When ScCoTe (P42/mmc, No. 131) is calculated with DFT (PBEsol), the near-Fermi-level density of states (DOS, window half-width ≈ 0.4 eV) is 0.663 states/eV per atom and the E − E(F-43m ordering) is 424.3 meV atom⁻¹.
When WNb2VO8 (Pm, No. 6) is calculated with DFT (PBEsol) (remark: doubtful), the near-Fermi-level density of states (DOS, window half-width ≈ 0.4 eV) is 0.470 states/eV per atom.
When TiRuPd2Si8 (Cmmm, No. 65) (at 12 GPa) is calculated with DFT (PBE), the near-Fermi-level density of states (DOS, window half-width ≈ 0.4 eV) is 0.339 states/eV per atom.
We ran DFT (PBEsol) on CoWP (Pnma) (+1.8% shear strain between [001] and [100]) (remark: doubtful: the average over energy may be far from the value at the Fermi level itself, and can even change the other way) and found that its near-Fermi-level density of states (DOS, window half-width ≈ 0.4 eV) is 0.617 states/eV per atom.
When Ti2CrMoAl12 (P4/mmm, No. 123) is calculated with DFT (r2SCAN), the near-Fermi-level density of states (DOS, window half-width ≈ 0.4 eV) is 0.309 states/eV per atom, the spin polarization near E_F is -12.19 % and the maximum atom-resolved spin moment is 2.682 μ_B.
When Co3Pd (Imm2, No. 44) (no spin) is calculated with DFT (PBEsol), the near-Fermi-level density of states (DOS, window half-width ≈ 0.4 eV) is 2.551 states/eV per atom and the energy difference ΔE relative to the calculation started from ferromagnetic (FM) order is 316.1 meV per Co atom.
When WMoN2 (P-6m2, No. 187) (P-6m2 order with 6% unlike pairs) is calculated with vdW-DF-cx, the near-Fermi-level density of states (DOS, window half-width ≈ 0.4 eV) is 0.460 states/eV per atom.
We ran DFT (PBE) on orthorhombic lanthanum cuprate and found that its near-Fermi-level density of states (DOS, window half-width ≈ 0.4 eV) is 0.157 states/eV per atom.
When Pb6SiC5 (Cm, No. 8) is calculated with WC, the near-Fermi-level density of states (DOS, window half-width ≈ 0.4 eV) is 0.321 states/eV per atom.
We ran AM05 on Ta3RuC2 (P63/mmc) and found that its near-Fermi-level density of states (DOS, window half-width ≈ 0.4 eV) is 0.515 states/eV per atom.
When Ga3Sb2N (Cc, No. 9) is calculated with DFT (PBEsol) (remark: doubtful), the near-Fermi-level density of states (DOS, window half-width ≈ 0.4 eV) is 0.073 states/eV per atom.
When W3MoS2Te6 (Pm, No. 6) (-2.4% uniaxial strain along [100]) is calculated with DFT (LDA), the near-Fermi-level density of states (DOS, window half-width ≈ 0.4 eV) is 0.278 states/eV per atom.
We ran DFT (PBE) on Ta2Nb5N7 (C2/m) and found that its near-Fermi-level density of states (DOS, window half-width ≈ 0.4 eV) is 0.385 states/eV per atom.
We ran TPSS on CoPtSi4 (I41/amd, No. 141) and found that its near-Fermi-level density of states (DOS, window half-width ≈ 0.4 eV) is 0.206 states/eV per atom.
When W3MoSe3Te5 (Pm, No. 6) (-0.8% uniaxial strain along [010]) is calculated with PBE+D3(BJ), the near-Fermi-level density of states (DOS, window half-width ≈ 0.4 eV) is 0.301 states/eV per atom, the energy relative to the unstrained structure is 0.488 meV atom⁻¹ and the uniaxial stress (tension positive) is -0.886 GPa.
We ran DFT (LDA) on AuMnSb (I-4m2, No. 119) (on the lattice of CuMnSb) and found that its near-Fermi-level density of states (DOS, window half-width ≈ 0.4 eV) is 0.408 states/eV per atom and its maximum atom-resolved spin moment is 3.521 μ_B. Experiment gives unstrained AuMnSb (F-43m) an ordered moment of 4.2 μB (for Mn).
We ran PBE+D3(BJ) on VPt3S8 (P2/m) and found that its near-Fermi-level density of states (DOS, window half-width ≈ 0.4 eV) is 0.337 states/eV per atom, its spin polarization near E_F is 62.15 % and its maximum atom-resolved spin moment is 1.247 μ_B.
We ran DFT (r2SCAN) on Nb5MoC3N3 (P3m1, No. 156) (+0.75% biaxial strain in the (0001) plane) and found that its near-Fermi-level density of states (DOS, window half-width ≈ 0.4 eV) is 0.428 states/eV per atom, its energy relative to the unstrained structure is 2.434 meV atom⁻¹ and its mean biaxial stress (tension positive) is 4.914 GPa.
When Na8InHg3Pb4 (P-6m2) (+1.5% biaxial strain in the (0001) plane) is calculated with DFT (LDA), the near-Fermi-level density of states (DOS, window half-width ≈ 0.4 eV) is 0.254 states/eV per atom, the energy relative to the unstrained structure is 2.887 meV atom⁻¹ and the mean biaxial stress (tension positive) is 1.220 GPa.
We ran LDA (VWN) on NbW2MoSi8 (P2/m, No. 10) (+1% biaxial strain in the (010) plane) and found that its near-Fermi-level density of states (DOS, window half-width ≈ 0.4 eV) is 0.215 states/eV per atom.
When WMoO4 (P-421m) is calculated with rVV10+U, the near-Fermi-level density of states (DOS, window half-width ≈ 0.4 eV) is 0.139 states/eV per atom.
When Ta3Nb5N8 (Imm2, No. 44) (-2.4% uniaxial strain along [001]) is calculated with DFT (PBE), the near-Fermi-level density of states (DOS, window half-width ≈ 0.4 eV) is 0.183 states/eV per atom, the energy relative to the unstrained structure is 10.40 meV atom⁻¹ and the uniaxial stress (tension positive) is -12.80 GPa.
We ran DFT (PBE) on PbRuS4 (Cmmm, No. 65) and found that its near-Fermi-level density of states (DOS, window half-width ≈ 0.4 eV) is 0.952 states/eV per atom.
When AuCu5Sn6 (C2/m, No. 12) (+0.5% uniaxial strain along [100]) is calculated with DFT (PBEsol), the near-Fermi-level density of states (DOS, window half-width ≈ 0.4 eV) is 0.341 states/eV per atom, the energy relative to the unstrained structure is 0.127 meV atom⁻¹ and the uniaxial stress (tension positive) is 0.414 GPa.